First-principles data

| crystal | case | theory | theoretical band gap [eV] | experiment |
|---|---|---|---|---|
| rock salt zirconium nitride | +1.5% shear deformation between [110] and [001] | GGA-PBEsol | 0.00 | unstrained ZrN (Fm-3m): band gap 0 eV (a metal, no gap) |